LaPd2Si2 (I4/mmm): theory against experiment

Lattice constant a. Calculations give 4.304 Å with GGA-PBE and 4.246 Å with GGA-PBEsol. Experiment gives 4.284 Å (ThCr2Si2-type tetragonal, powder X-ray diffraction).

Band gap. Calculations give 0.00 eV with MS2, 0.00 eV with WC, 0.00 eV with r2SCAN+rVV10, 0.00 eV with GGA-PBEsol, 0.00 eV with r²SCAN, 0.00 eV with PW91, 0.00 eV with DFT-LDA, 0.00 eV with GGA-PBE, 0.00 eV with RPBE and 0.00 eV with LAK. Measurements give 0 eV (a metal, no gap).

Lattice constant c. Calculations give 9.89 Å with GGA-PBEsol and 9.974 Å with GGA-PBE. Measurements give 9.862 Å (ThCr2Si2-type tetragonal, powder X-ray diffraction).

Superconducting temperature. Calculations give 0.38 K with r2SCAN, by Allen and Dynes formula, 0.32 K with r²SCAN and 0.37 K with r2SCAN, by McMillan's formula. Experiment gives 0.39 K.